First-principles data

Cs3SrH5 [P4/mmm]
functional: r2SCAN
ΔEf: -0.38 eV atom⁻¹

LaIr3B2 [C2/m], (001) surface
functional: r2SCAN
surface energy γ: 1.41 J m-2

Ba1 I4 Li2 [P4/nbm], (001) facet
functional: r2SCAN+rVV10
surface energy γ: 0.20 J m-2

strained Si (ε = +0.42%) doped to N_Ga = 7 × 10¹³ cm⁻³
functional: VASP (PBEsol)
remark: the next with an even envelope
energy gap to the next level: 28.3 meV

RbAu [Fm-3m]
functional: r2SCAN
incompressibility: 12 GPa

HfO2: polar orthorhombic HfO2 with 1 C and 3 Si added, and 3 Hf removed, structure ec0b31
functional: our DFT code (PBEsol)
E − E_start: -0.22 eV

As2 Ba1 Cu4 [R-3m], (10-14) facet
functional: r2SCAN
surface energy γ: 0.66 J m-2

Ba2 Cu1 Fe1 O5 [Pmmm], pair: Cu Fe
functional: a learned potential, in random cells that it relaxed and DFT didn't
MLIP ordering energy (MLIP-relaxed cells, no DFT relaxation): 50 meV atom⁻¹

Ca2 Mg1 S3 [P2/m]
functional: r2SCAN
average volume per atom: 23.1 Å³/atom

zinc-blende BeSe [F-43m], (110) surface
functional: r2SCAN+rVV10
IP: 6.21 eV

Be3 I2 Te2 [P-4m2], lithium substituting for beryllium
functional: the study of a defect (r2SCAN+rVV10, against HSE06's band edges)
defect formation energy for a midgap Fermi level, minimized over the allowed atomic chemical potentials: 0.64 eV

Rb2Sn2O3 [Pmn21]
functional: r2SCAN+rVV10
average volume per atom: 24.2 Å³/atom
observed: Rb2Sn2O3 (R-3m): volume 23.07 Å³/atom (diffraction)